## cubic HfMnIrRh [No. 216]
hybrid DFT (HSE06) results
remark: without LO-TO splitting
highest zone-center phonon: 219 cm⁻¹

## La4Pt4SbAs3 [Imm2]
MACE-MPA-0 (machine-learned potential) results
remark: without LO-TO splitting
highest zone-center phonon: 211 cm⁻¹

## Hf2TaAu [P4/mmm]
DFT-PBEsol results
remark: without LO-TO splitting
highest zone-center phonon: 165 cm⁻¹

## CaRuPdIn [F-43m]
DFT (r2SCAN) results
remark: without LO-TO splitting
highest zone-center phonon: 226 cm⁻¹

## monoclinic InAu₂Bi [No. 6]
hybrid DFT (HSE06) results
remark: doubtful: it relaxed to a cell whose proportions differ from the given one's by over 8%; without LO-TO splitting
highest zone-center phonon: 118 cm⁻¹

## hexagonal elemental nitrogen [No. 194], +3% uniaxial strain along [11-20]
r2SCAN+D3(BJ) results
remark: without LO-TO splitting
highest zone-center phonon: 2498 cm⁻¹
expt.: unstrained N2 (Pa-3): highest zone-centre phonon = 2328 cm⁻¹ (Raman)

## CsNa2BiBr6 [R3], +2.4% biaxial strain in the (0001) plane
DFT (r2SCAN) results
remark: without LO-TO splitting
highest zone-center phonon: 163 cm⁻¹

## monoclinic Ag₂In₂SeS₃ [No. 5], +0.5% biaxial strain in the (001) plane
DFT (r2SCAN) results
remark: without LO-TO splitting
highest zone-center phonon: 316 cm⁻¹

## Ba5Bi2OS [P4/mmm]
hybrid DFT (HSE06) results
remark: without LO-TO splitting
highest zone-center phonon: 256 cm⁻¹

## tetragonal La₂AsO₂ [No. 139]
hybrid DFT (HSE06) results
remark: without LO-TO splitting
highest zone-center phonon: 466 cm⁻¹

## cubic SrCaAuSb [No. 216]
DFT (LDA) results
remark: without LO-TO splitting
highest zone-center phonon: 158 cm⁻¹

## cubic TiRuCoGa [No. 216]
SevenNet-0 (machine-learned potential) results
remark: without LO-TO splitting
highest zone-center phonon: 192 cm⁻¹